## rhombohedral LaAlO3 (#167), ε_[0001] = +2%, uniaxial
vdW-DF results
energy relative to the unstrained structure: 4.691 meV/atom
uniaxial tensile stress (negative in compression): 6.470 GPa

## B6N5P (#8), +1% isotropic strain within the (010) plane
GFN1-xTB (tight binding) results
effective mass of electrons: 1.73 mₑ

## TaSi5Ge6 (#115), at p = 4 GPa
GGA-PBEsol results
N(E) within ~0.4 eV of EF: 0.322 states/eV per atom

## Ge2ScGaTe5 (P3m1)
LDA results
N(E) within ~0.2 eV of EF: 0.369 states/eV per atom

## ZnNi2O4 (Fd-3m), +3.6% biaxial strain in the (111) plane
GGA-PBE results
remark: doubtful: the average over energy may be far from the value at the Fermi level itself, and can even change the other way
spin polarisation near the Fermi level: 85.76 %

## ordered Al0.25In0.75N (#8), -2.25% isotropic strain within the (010) plane
PET-OMAD-S+D3(BJ) (machine-learned potential) results
energy relative to the unstrained structure: 11.00 meV/atom
mean in-plane stress (negative in compression): -5.491 GPa

## GeSb2S4 (#119)
LDA results
remark: without LO-TO splitting
highest phonon wavenumber at q = 0 (without LO–TO splitting): 225 cm⁻¹

## Cu6SbAsSe8 (#38), -0.75% isotropic strain within the (001) plane
r²SCAN results
longest As–X distance (X = first-shell neighbor): 2.480 angstrom
out-of-plane strain ε⊥ for the (001) orientation: 0.962 %

## Ni2W3 (#71)
GGA-PBEsol results
mass density: 16.25 g/cm3
mean nearest-neighbour (NN) spacing: 2.593 angstrom
lattice constant a: 2.627 angstrom
unit cell dimension b: 3.827 angstrom
unit-cell edge length c: 13.59 angstrom
mean distance between the nickel site and the 14 closest atoms: 2.811 angstrom

## TaTiO4 (#65)
GGA-PBE results
net magnetization: 0.12 Bohr magnetons per atom

## ZrRuSi (P-62m), -2% biaxial strain in the (0001) plane
GGA-PBE results
average volume per atom: 15.7 Å³ per atom
lab value: unstrained ZrRuSi (P-62m): volume 15.78 Å³/atom (diffraction)

## Al4PAs3 (Amm2), +3.6% shear strain between [001] and [010]
GGA-PBEsol results
softest optical mode frequency at q = 0 (negative if unstable): 70.46 cm⁻¹

## ordered Sn2.5Ge0.5C2 (#44)
r²SCAN results
remark: doubtful: it includes the strain energy of another functional's geometry
ΔEf: 0.76 eV per atom

## fluorite CdF2 (#225)
WC results
effective mass of electrons: 0.37 mₑ
lab value: electron mass 0.4 m_e

## TiSi2O6 (C222), +0.75% biaxial strain in the (001) plane
GGA-PBEsol results
energy relative to the unstrained structure: 0.488 meV/atom
mean in-plane stress (negative in compression): 0.804 GPa

## ordered Sn0.0625Ge0.5625Si0.375 (#156), ε_[0001] = +0.5%, uniaxial
GFN1-xTB (tight binding) results
average volume per atom: 23.8 Å³ per atom